Computed values

[r2SCAN+D3(BJ)] C2H4N2S2 (P21/c), at 3 GPa: calculated direct band gap = 2.426 eV
[HSE06] RbAlSe2O8 (P-3m1, trigonal), under 8 GPa: calculated direct band gap = 5.437 eV
[PBEsol] Zr4ZnC2Bi (P-6m2, hexagonal), -2% (10-10) biaxial strain: average volume per atom = 16.9 Å³ per atom
[PBEsol] Hf3TiO8 (R-3m), at 4 GPa: average volume per atom = 10.1 Å³ per atom
[HSE06+D3] C7H4BrNS (P21), at 3 GPa: calculated direct band gap = 3.096 eV, harmonic average of the effective mass of holes over crystal directions = 2.151 m_e
[r2SCAN] Nb2SSeTe2 (P3m1, trigonal), P3m1 chemical order, 10% hetero-pairs (remark: doubtful: it includes the strain energy of another functional's geometry): energy per atom referenced to the P3m1-ordered phase with 0% unlike pairs = -1.945 meV/atom
[HISS] ScMo5 (C2/m, monoclinic): average volume per atom = 16.0 Å³ per atom
[HSE06] Mg2ZrCu (I4/mmm, tetragonal): density of electronic states g(E) within roughly 0.2 eV on either side of the Fermi level = 0.318 states/eV per atom
[MACE-MPA-0 (machine-learned potential)] Pb2Cd2SSe3 (Cm, monoclinic): enthalpy of formation = -0.52 eV/atom
[r2SCAN] Co7RhNi2 (P3m1, trigonal): magnetic moment = 1.47 Bohr magnetons per atom
[r2SCAN+rVV10] WTiS2Se2 (P3m1, trigonal): average volume per atom = 20.0 Å³ per atom
[LDA] C2H6Zn (P21/c) (remark: doubtful): harmonic average of the effective mass of holes over crystal directions = 1.936 m_e
[PBEsol] SrAg3Al2 (P6/mmm): lowest q = 0 optical phonon frequency ν_opt (minus sign if imaginary) = 52.74 1/cm
[r2SCAN] SrAgAl3Ga3 (P4mm), -0.5% biaxial strain in the (100) plane (remark: doubtful): density of electronic states g(E) within roughly 0.2 eV on either side of the Fermi level = 0.224 states/eV per atom
[r2SCAN+D3(BJ)] C9H3BCl4F2N2 (P-1), at 3 GPa: maximum first-shell N–neighbour separation r_max = 1.557 angstrom, volumetric change = -15.14 %
[r2SCAN+rVV10] BaSrTi2O6 (P4/mmm): average volume per atom = 12.3 Å³ per atom
[SevenNet-0 (machine-learned potential)] PbSnCdSe3 (P21/m, monoclinic) (remark: without LO-TO splitting): maximum zone-center phonon frequency (no LO-TO splitting) = 161 1/cm
[PET-MAD-S 1.6+D3(BJ) (machine-learned potential)] KBaAs (F-43m, cubic): compression modulus = 24 GPa
[PET-OMat-S (machine-learned potential)] MgMn3Se2Te2 (P3m1, trigonal): c44 = 11.04 GPa, Poisson's ratio ν_H in the Hill approximation = 0.366, longitudinal sound speed in the polycrystalline material = 3.723 km/s, polycrystalline shear wave velocity = 1.712 km/s, elastic-constant Debye temperature T_D = 185.7 K
[MACE-MPA-0 (machine-learned potential)] γ-MnO2 (C2/m, monoclinic) (remark: not the ground state): average volume per atom = 10.4 Å³ per atom; vs measured: volume = 9.73 Å³/atom (diffraction)
[r2SCAN+rVV10] Ir2AuCu21 (P2/m, monoclinic): density of electronic states g(E) within roughly 0.4 eV on either side of the Fermi level = 0.440 states/eV per atom
[PBEsol] Cd3ZnS2Te2 (Pm, monoclinic): calculated band gap = 0.19 eV
[HISS] Nb5WCo4 (P4/mmm, tetragonal): density of electronic states g(E) within roughly 0.2 eV on either side of the Fermi level = 0.567 states/eV per atom
[MACE-MPA-0 (machine-learned potential)] Au2Cu3NiGa2 (Amm2): average volume per atom = 14.3 Å³ per atom